The (100) surface of PtRu2GaAl2 (space group Cmmm) (10.6 Å film) was studied in GGA-PBEsol (remark: doubtful: it includes the strain energy of another functional's geometry), where its E_surf equals 2.24 J/m2. Within PBE+D3(BJ), an isolated sheet of 4H-stannic sulfide (4-layer-thick film) (remark: doubtful) is found to have an ionization potential of 6.61 eV. Measurements on SnS2 (P-3m1) find an ionisation energy of 6.44 eV (single crystal, 300 K, slight surface contamination, possible band bending, XPS). Within WC, the (110) surface of B2 GaCo (space group Pm-3m) (8.2 Å film) is found to have a work function φ of 4.95 eV. Within GGA-PBEsol, Cu1 Mg1 Zn1 (space group Imma) is found to have a DOS within ~0.4 eV of E_F of 0.254 states/eV per atom. ScInAl2N4 (space group P2/m) was studied in HSEsol, where its calculated widest band gap in the vicinity of the Fermi level equals 3.079 eV and its calculated energy gap between occupied and unoccupied states equals 3.079 eV. Within PET-OMat-S (machine-learned potential), Ge10 Si5 Sn1 (space group Imm2) is found to have a formation enthalpy of 0.04 eV per atom. B2 TiRu (space group Pm-3m) was studied in PET-OMat-S (machine-learned potential), where its average volume per atom equals 14.6 A^3/atom. In the lab, it shows a volume of 14.42 Å³/atom (diffraction). The (001) surface of cobalt monoboride (CoB) (space group Pnma) (thickness t = 7.8 Å) was studied in GGA-PBEsol, where its average distance from each atom to its closest neighbor equals 1.905 Å, its separation of the film's two opposite outermost atomic planes equals 6.559 Å and its shortest interatomic distance equals 1.736 Å. Within GGA-PBE, the (110) surface of cristobalite-like germanium(IV) selenide (space group I-42d) (thickness t = 6.1 Å) is found to have an ionization potential of 5.40 eV. C on the N site (site 3 of 3) in Hf3 N5 Zr2 (space group Immm) (10% C substitution) was studied in GGA-PBEsol, where its cell length a equals 3.202 Å, its lattice constant b equals 4.530 Å, its length of lattice vector c equals 16.01 Å, its mean distance between the dopant and its 6 nearest neighbours equals 2.253 Å and its ΔV_atom/V_atom equals 0.828 %. Within HSE, F6 K1 Na1 Ni1 (space group F-43m) (remark: doubtful: it includes the strain energy of another functional's geometry) is found to have a ΔH_mix relative to K2NiF6 (Fm-3m) and Na2NiF6 (Fm-3m) of 11.21 meV/atom. Within DFT-LDA, the (001) surface of As1 Cu1 Mg1 (space group P4/nmm) (thickness t = 6.3 Å) (remark: doubtful: it includes the strain energy of another functional's geometry) is found to have an E_surf of 0.75 J/m2.